K2NiF4-type La2NiO4, transition: Néel by r2SCAN fit to orders => Curie-Weiss temperature from energy mapping -874 K, spin-wave bandwidth (total-energy mapping method) 196 meV, magnon speed from a fit to the energies of magnetic configurations 74.8 km/s; vs expt.: La2NiO4 (phase not stated): Curie-Weiss temperature = -500 K (approximate, high-temperature Curie-Weiss fit, magnetic susceptibility)
rubidium vanadium bromide RbVBr3 in P63/mmc, transition: Néel by r2SCAN+rVV10 fit to orders => Curie-Weiss temperature from energy mapping -599 K
chromium fluoride Cr2F5 in C2/c by r2SCAN+U fit to orders => Curie-Weiss temperature from energy mapping -13 K; vs expt.: Curie-Weiss temperature = -95 K (from the magnetic susceptibility)
silver cobalt chromium selenide AgCo3CrSe5 in R3m, transition: Néel by r2SCAN fit to orders => Curie-Weiss temperature from energy mapping -482 K
cadmium chromium rhodium selenide Cd2Cr3RhSe8 in C2/c, transition: Curie by r2SCAN fit to orders => Curie-Weiss temperature from energy mapping 176 K
manganese chloride MnCl2 in P2/m, transition: Curie by r2SCAN+U fit to orders => Curie-Weiss temperature from energy mapping -48 K, spin-wave bandwidth (total-energy mapping method) 17 meV, spin-wave stiffness D from energy mapping 27 meV Å²; vs expt.: MnCl2 (phase not stated): Curie-Weiss temperature = -3.3 K (Curie-Weiss fit, 13.9 to 300 K)
Mn2O(CN2) in C2, transition: Néel by r2SCAN fit to orders => Curie-Weiss temperature from energy mapping -871 K, spin-wave bandwidth (total-energy mapping method) 68 meV, magnon speed from a fit to the energies of magnetic configurations 38.5 km/s
Ni2SeBr2 in P63/mmc, transition: Néel by r2SCAN+rVV10 fit to orders => Curie-Weiss temperature from energy mapping -787 K, spin-wave bandwidth (total-energy mapping method) 250 meV, magnon speed from a fit to the energies of magnetic configurations 80.3 km/s
MnMo2O7 in R-3, transition: Néel by r2SCAN fit to orders => Curie-Weiss temperature from energy mapping -59 K
vanadium chloride VCl2 in Pnn2, transition: Néel by r2SCAN+U+rVV10 fit to orders => Curie-Weiss temperature from energy mapping -447 K, spin-wave bandwidth (total-energy mapping method) 114 meV, magnon speed from a fit to the energies of magnetic configurations 17.8 km/s; vs expt.: VCl2 (P-3m1): Curie-Weiss temperature = -437 K
Mn7O6F2 in Imm2, transition: Curie by r2SCAN+U fit to orders => Curie-Weiss temperature from energy mapping -693 K
Sr2Ni2O3F2 in Fmmm, transition: Néel by r2SCAN fit to orders => Curie-Weiss temperature from energy mapping -893 K, spin-wave bandwidth (total-energy mapping method) 287 meV, magnon speed from a fit to the energies of magnetic configurations 97.7 km/s
thallium manganese iron sulfide Tl2MnFe2S5 in Imm2, transition: Néel by r2SCAN fit to orders => Curie-Weiss temperature from energy mapping -1769 K
Mn3Fe2O2F8 in P42/mnm, transition: Curie by r2SCAN+U fit to orders => Curie-Weiss temperature from energy mapping -462 K, spin-wave bandwidth (total-energy mapping method) 79 meV, spin-wave stiffness D from energy mapping 275 meV Å²
magnesium nickel sulfide Mg3NiS4 in Pm-3m, transition: Néel by r2SCAN+rVV10 fit to orders => Curie-Weiss temperature from energy mapping -1327 K, spin-wave bandwidth (total-energy mapping method) 264 meV, magnon speed from a fit to the energies of magnetic configurations 116.1 km/s
Mn4TlP3 in P4/mmm, transition: Néel by r2SCAN fit to orders => Curie-Weiss temperature from energy mapping -1656 K, spin-wave bandwidth (total-energy mapping method) 181 meV, magnon speed from a fit to the energies of magnetic configurations 34.3 km/s
calcite-type VBO3 in R-3c, transition: Curie by r2SCAN fit to orders => Curie-Weiss temperature from energy mapping 122 K, spin-wave bandwidth (total-energy mapping method) 68 meV, spin-wave stiffness D from energy mapping 64 meV Å²
La2CrO2I4 in P21/m, transition: Néel by r2SCAN+U fit to orders => Curie-Weiss temperature from energy mapping 31 K, spin-wave bandwidth (total-energy mapping method) 16 meV, magnon speed from a fit to the energies of magnetic configurations 2.7 km/s
manganese fluoride MnF in I4/mmm, transition: Néel by r2SCAN+U fit to orders => Curie-Weiss temperature from energy mapping -489 K, spin-wave bandwidth (total-energy mapping method) 62 meV, magnon speed from a fit to the energies of magnetic configurations 11.8 km/s
Sr2FeSbO6 in I4/m, transition: Néel by r2SCAN+U fit to orders => Curie-Weiss temperature from energy mapping -252 K, spin-wave bandwidth (total-energy mapping method) 18 meV, magnon speed from a fit to the energies of magnetic configurations 10.8 km/s
BaFe2Se4 in I4/m, transition: Néel by r2SCAN fit to orders => Curie-Weiss temperature from energy mapping -1728 K, spin-wave bandwidth (total-energy mapping method) 474 meV, magnon speed from a fit to the energies of magnetic configurations 194.5 km/s